Computed values

Task: estimate the HSE result for monoclinic BaWAs3 (space group C2/m) (under 4.5 GPa pressure).
Answer: atomic volume 26.2 A^3/atom

Task: estimate the PBEsol+D3 result for tetragonal In2Ga3P5 (space group I-4m2).
Answer: atomic volume 22.2 A^3/atom

Q: What does r²SCAN give for tetragonal HfScTi2P2 (space group P4mm)?
A: The atomic volume is 16.2 A^3/atom.

Q: What does LDA give for Zn2Si (space group Fm-3m)?
A: The atomic volume is 15.8 A^3/atom.

Task: estimate the r2SCAN+rVV10 result for Sc3C2 (space group P-3m1) (at 5 GPa).
Answer: atomic volume 15.5 A^3/atom

Q: What does PET-MAD-S 1.6+D3(BJ) (machine-learned potential) give for orthorhombic SnO2 (space group Ibam) (under 6 GPa pressure)?
A: The atomic volume is 12.8 A^3/atom.
When SnO2 (P42/mnm) at ambient pressure is measured, the volume is 11.92 Å³/atom (diffraction).

Q: What does GGA-PBEsol give for orthorhombic Y2Fe2BC (space group Imma)?
A: The atomic volume is 15.0 A^3/atom.

Task: estimate the r²SCAN result for orthorhombic P2SSe2 (space group Immm).
Answer: atomic volume 19.4 A^3/atom

Task: estimate the HISS result for In2GeTe (space group I-42d) (+1.6% biaxial strain in the (001) plane).
Answer: atomic volume 32.6 A^3/atom

Task: estimate the vdW-DF2 result for VNb3CN3 (space group P3m1).
Answer: atomic volume 11.2 A^3/atom

Task: estimate the r²SCAN result for hexagonal MoRu3 (space group P63/mmc).
Answer: atomic volume 14.0 A^3/atom

Task: estimate the PET-OMat-S (machine-learned potential) result for hexagonal Pt (space group P63/mmc).
Answer: atomic volume 15.7 A^3/atom
Experiment gives Pt (Fm-3m) a volume of 15.08 Å³/atom (diffraction).

Task: estimate the MACE-MPA-0 (machine-learned potential) result for tetragonal Cr2Mn3Al (space group P4/mmm) (-1.5% biaxial strain parallel to (001)).
Answer: atomic volume 11.5 A^3/atom

Task: estimate the r2SCAN+D3(BJ) result for trigonal Pb2CdI6 (space group P-31m).
Answer: atomic volume 41.1 A^3/atom

Q: What does GGA-PBEsol give for monoclinic Rb2Sn2SbBi (space group Cm)?
A: The atomic volume is 38.8 A^3/atom.

Q: What does HSE give for rhombohedral CuGaW2O6 (space group R3)?
A: The atomic volume is 10.5 A^3/atom.

Task: estimate the PET-MAD-S 1.6 (machine-learned potential) result for trigonal MgScTa (space group P3m1).
Answer: atomic volume 21.0 A^3/atom

Q: What does GGA-PBEsol give for cubic ZrAuZn2 (space group F-43m)?
A: The atomic volume is 16.6 A^3/atom.

Task: estimate the GGA-PBEsol result for CdHfO3 (space group R-3).
Answer: atomic volume 13.0 A^3/atom

Task: estimate the rVV10 result for hexagonal Hf6PtAl2 (space group P-62m).
Answer: atomic volume 20.5 A^3/atom

Q: What does PET-OMat-S (machine-learned potential) give for Rb3Sc2AlSb3H3 (space group R3)?
A: The atomic volume is 30.8 A^3/atom.

Task: estimate the MS-B86bl result for tetragonal RuCoNiAl3 (space group P4mm) (-2% biaxial strain parallel to (001)).
Answer: atomic volume 12.0 A^3/atom

Q: What does HSE give for tetragonal Rb3AuCl2 (space group I4/mmm)?
A: The atomic volume is 39.6 A^3/atom.

Q: What does r2SCAN+SOC give for tetragonal RuO2 (space group P42/mnm) (+3% biaxial strain parallel to (110))?
A: The atomic volume is 10.9 A^3/atom.
Experimentally, unstrained RuO2 (P42/mnm) has a volume of 10.46 Å³/atom (diffraction).